r²SCAN gives hexagonal AlCu4Ni (P-6) an E_f of -0.2 eV/atom.
r2SCAN+rVV10 predicts that monoclinic lanthanum orthoniobate (P2/c) has an E_f of -3.5 eV/atom.
r²SCAN gives monoclinic tungstia (Cc) an E_f of -2.3 eV/atom. As measured, WO3 (P21/c) has a formation enthalpy of -842.9 kJ/mol.
r²SCAN gives trigonal Th3BiCe8O24 (P3m1) an E_f of -3.6 eV/atom.
GGA-PBEsol gives hexagonal Ga2Nb5C4 (P6_3/mmc) an E_f of -0.6 eV/atom.
r²SCAN predicts that orthorhombic Al6Ga3ZnHg3Pd3Ir8 (Pmm2) has an E_f of -0.7 eV/atom.
r²SCAN gives orthorhombic Ag2NiHf4Te (Cmcm) an E_f of -0.2 eV/atom.
r²SCAN gives monoclinic titanium(IV) oxide (C2/m) an E_f of -3.3 eV/atom. In the lab, TiO2 (phase not stated) shows a formation enthalpy of -940 kJ/mol (298 K).
revTPSS predicts that tetragonal Mn5GeB2 (I4/mcm) has an E_f of -0.4 eV/atom.
r²SCAN predicts that orthorhombic nickel digermanide (Cmce) has an E_f of -0.1 eV/atom.
r2SCAN+rVV10 predicts that monoclinic GaZn8LiSe2S8 (Pm) (spin polarization neglected) has an E_f of -0.9 eV/atom.
HSE06+D3 predicts that monoclinic SrNa3Cs4SbTe3 (C2/m) has an E_f of -1.1 eV/atom.